HSE06 run on CaLaAgS2Se (space group Cmcm) finished: energy of formation = -1.7 eV/atom
SevenNet-0 (machine-learned potential) run on BaBiSe2F (space group P4/nmm, #129) finished: volume = 28 Å³/atom
HSE06+BSE run on HfZrSi2C4 (space group P3m1, #156) finished: median energy of the optical transitions = 4.333 eV
LDA run on TiFe4In (space group F-43m, #216) (remark: doubtful; without LO-TO splitting) finished: top optical phonon = 377 cm-1
r2SCAN run on KNaTlPO4 (space group I-4) finished: computed smallest direct gap = 4.122 eV
HSE06 run on SnCd4SeTe4 (space group I4/mmm, #139), in the SnGe4SeTe4 lattice finished: computed band gap = 0.0 eV
MACE-MPA-0 (machine-learned potential) run on MgScHf (space group I4mm, #107) finished: shear modulus (Hill average) = 37.64 GPa, Young's modulus (Hill average) = 94.31 GPa, elastic constant C11 = 140.1 GPa, elastic constant C12 = 16.56 GPa, elastic constant C13 = 50.52 GPa, elastic constant C33 = 70.06 GPa
r2SCAN+D4 run on CSe2 (space group P42/mnm), at 3 GPa finished: computed smallest direct gap = 1.834 eV
PET-OMat-S (machine-learned potential) run on Ca6Mg2N (space group Fm-3m, #225) finished: lowest optical phonon at the zone centre (negative if imaginary) = 42.44 cm⁻¹
r2SCAN run on YNi2Ge (space group P63/mmc, #194) finished: energy of formation = -0.6 eV/atom
rev-vdW-DF2 run on TiPt2S3Se3 (space group P3m1), -0.8% biaxial strain in the (0001) plane finished: volume = 20 Å³/atom
PET-MAD-S 1.6 (machine-learned potential) run on K2AcBiTe4 (space group P2/m) (remark: without LO-TO splitting) finished: top optical phonon = 133 cm-1
HISS run on hafnium nitride (space group P63/mmc, #194), under uniaxial strain of -1.5% in the [0001] direction finished: density of states within about 0.2 eV of the Fermi level = 0.180 states/eV per atom, energy relative to the unstrained cell = 4.914 meV/atom, uniaxial stress, positive in tension = -9.330 GPa
PBEsol run on L21 MnCo2Al, under biaxial strain of -0.8% in the (110) plane finished: density = 7.545 g/cm³, mean distance to the nearest neighbour = 2.415 Å, shortest distance from Al to its first shell of neighbours = 2.416 Å, longest distance from Al to its first shell of neighbours = 2.436 Å, strain normal to the (110) plane = 0.482 %
MACE-MPA-0 (machine-learned potential) run on orthorhombic uranium finished: shear modulus (Hill average) = 81.33 GPa, Young's modulus (Hill average) = 218.8 GPa, Poisson's ratio (Hill average) = 0.345, longitudinal speed of sound in a polycrystal = 4.122 km/s, transverse speed of sound in a polycrystal = 2.006 km/s, elastic Debye temperature = 249.1 K; vs experimental value: shear modulus 83 GPa (298 K), Young's modulus 205 GPa (α, dynamic method), Poisson's ratio 0.252 (polycrystal), longitudinal speed of sound 3.38 km/s, transverse speed of sound 1.93 km/s, Debye temperature 248 K (compiled low-temperature limit)
PBEsol run on BaZrSnO5 (space group C2/c, #15) finished: computed band gap = 2.4 eV